Simulation summary

| formula | space group | case | theory | remark | result | lab value |
|---|---|---|---|---|---|---|
| BrF3 | Cmc21 | +2% uniaxial strain along [001] | r²SCAN+D3(BJ) | - | hole mass (harmonic mean over directions) 1.850 m_e; energy relative to the unstrained cell 0.374 meV/atom; uniaxial stress, positive in tension 0.482 GPa | - |
| Ir2Sb | Fm-3m | - | r²SCAN | - | density of states within about 0.2 eV of the Fermi level 0.313 states/eV per atom; mean Fermi velocity 10.36 10⁵ m/s | - |
| CsGeBr3 | Pm-3m | on the lattice of CsSnBr3 | r²SCAN | - | hole mass (harmonic mean over directions) 0.147 m_e | - |
| MnCo2NiB2 | Cm | - | GGA-PBEsol | - | formation energy -0.32 eV per atom | - |
| cubic cadmium(II) fluoride | - | (111) plane strained biaxially by +2.4%, remaining dimensions unchanged | HSE06@PBE | - | calculated smallest direct gap 5.330 eV | unstrained CdF2 (Fm-3m): smallest direct gap = 8.7 eV |
| HfGeTi2O8 | Pmm2 | -2% biaxial strain in the (001) plane | SCAN | - | hole mass (harmonic mean over directions) 2.273 m_e | - |
| tetragonal SrZrO2I2 | P4mm, No. 99 | - | PBE+D3(BJ) | without LO-TO splitting | highest zone-center phonon 490 cm⁻¹ | - |
| orthorhombic Ti3WSi8 (titanium tungsten silicide) | Amm2, No. 38 | - | r²SCAN | - | density of states within about 0.4 eV of the Fermi level 0.378 states/eV per atom | - |
| BC2As | Pmm2 | -1% biaxial strain in the (100) plane | GGA-PBEsol | - | longest distance from B to its first shell of neighbours 1.668 Å; strain normal to the (100) plane 0.310 % | - |
| rhombohedral AlGaO3 (aluminum gallium oxide) | R3c, No. 161 | - | LDA | - | volume 8.8 Å³ per atom | - |
| monoclinic ScInSi2O7 | C2, No. 5 | +2% isotropic strain within the (010) plane | GGA-PBEsol | doubtful | hole mass (harmonic mean over directions) 2.279 m_e | - |
| monoclinic RuPdNi2Ge4 (ruthenium palladium nickel germanide) | Pm, No. 6 | (001) plane strained biaxially by -2.25%, remaining dimensions unchanged | GGA-PBEsol | - | density of states within about 0.2 eV of the Fermi level 0.284 states/eV per atom; energy relative to the unstrained cell 18.21 meV/atom; mean in-plane stress, positive in tension -9.482 GPa | - |
| Zn2PBr | - | sheet, +0.75% uniaxial strain along a shortest lattice vector | GGA-PBEsol | doubtful | electron affinity 4.06 eV | - |
| cubic Na6CdBr8 (sodium cadmium bromide) | Fm-3m, No. 225 | - | PBE+D3 | - | electron effective mass 0.43 electron masses | - |
| Pb3SiS8 | R-3m | -0.8% biaxial strain in the (0001) plane | LDA | - | lattice constant a 7.531 Å; lattice constant c 16.83 Å; density 5.460 g/cm³; mean distance to the nearest neighbour 2.454 Å; shortest distance from Pb to its first shell of neighbours 2.662 Å; longest distance from Pb to its first shell of neighbours 2.664 Å | - |
| Na3AsS3 | R3c | - | LDA | doubtful: it includes the strain energy of another functional's geometry | formation energy -0.91 eV per atom | - |
| hexagonal tungsten carbide | P63mc, No. 186 | with the lattice vectors of WN | PET-MAD-S 1.6 (machine-learned potential) | - | shear modulus (Hill average) 62.02 GPa; Young's modulus (Hill average) 175.1 GPa; elastic constant C11 514.6 GPa; elastic constant C12 203.3 GPa; elastic constant C13 208.1 GPa; elastic constant C33 734.6 GPa | unstrained WC (hexagonal, P-6m2): shear modulus = 282 GPa, Young's modulus = 720 GPa |
| cubic lead(II) chloride | Fm-3m, No. 225 | - | GGA-PBEsol | - | shear modulus (Hill average) 12.75 GPa; Young's modulus (Hill average) 34.86 GPa; elastic constant C11 74.40 GPa; elastic constant C12 28.19 GPa; elastic constant C44 8.37 GPa | PbCl2 (orthorhombic, Pnma): shear modulus = 10.24 GPa (single crystal, 298 K, isotropic Hill average from single-crystal elastic constants, Brillouin scattering) |
| alpha-molybdenum ditelluride | - | -2% isotropic strain within the (0001) plane | HSE06@PBE | - | calculated band gap 1.04 eV | unstrained MoTe2 (2H, P63/mmc): band gap = 1.0 eV |
| orthorhombic HZO | Cmmm, No. 65 | - | LDA | - | volume 12.3 Å³ per atom | - |
| ZrTi3N4 | R-3m | -0.8% biaxial strain in the (0001) plane | MACE-MPA-0 (machine-learned potential) | - | energy relative to the unstrained cell 1.822 meV/atom; mean in-plane stress, positive in tension -3.593 GPa | - |
| tetragonal HfZrN2 (hafnium zirconium nitride) | P4/mmm, No. 123 | - | RPBE | doubtful: it includes the strain energy of another functional's geometry | formation energy -1.51 eV per atom | - |
| W4S7Te | P3m1 | -1.5% uniaxial strain along [11-20] | GFN1-xTB (tight binding) | - | volume 17.1 Å³ per atom | - |
| orthorhombic OsRh3B8 (osmium rhodium boride) | Amm2, No. 38 | - | LDA | - | formation energy -0.15 eV per atom | - |
| rhombohedral BiSb3Te6 | R3m, No. 160 | +1% strain along [1-100], no Poisson relaxation | SevenNet-l3i5+D3(BJ) (machine-learned potential) | - | energy relative to the unstrained cell 0.629 meV/atom; uniaxial stress, positive in tension 0.619 GPa | - |
| rhombohedral PbSc2TiO6 (lead scandium titanium oxide) | R32, No. 155 | pressurized to 6 GPa | GGA-PBE | - | electron effective mass 1.85 electron masses | - |
| WMoN2 | Pmm2 | +3% biaxial strain in the (001) plane, other dimensions held | GGA-PBE | - | density of states within about 0.2 eV of the Fermi level 0.563 states/eV per atom; mean Fermi velocity 4.941 10⁵ m/s; energy relative to the unstrained cell 47.56 meV/atom; mean in-plane stress, positive in tension 22.87 GPa | - |
| C49-titanium disilicide | - | - | GGA-PBEsol | doubtful: the average over energy may be far from the value at the Fermi level itself, and can even change the other way | density of states within about 0.2 eV of the Fermi level 0.264 states/eV per atom | - |
| tetragonal SnGeO4 | I-4, No. 82 | with the lattice vectors of SnSiO4 | GGA-PBE | without LO-TO splitting | highest zone-center phonon 811 cm⁻¹ | - |
| hexagonal intermetallic Li6CuZn | P-6m2, No. 187 | - | r²SCAN | doubtful: the cell may not be fully relaxed | volume 15.7 Å³ per atom | - |
| Cd2TeS | P4/mmm | - | GGA-PBEsol | - | volume 23.7 Å³ per atom | - |
| orthorhombic intermetallic PdNiAg2 | Pmmm, No. 47 | - | GGA-PBE | - | longest distance from Ag to its first shell of neighbours 2.888 Å | - |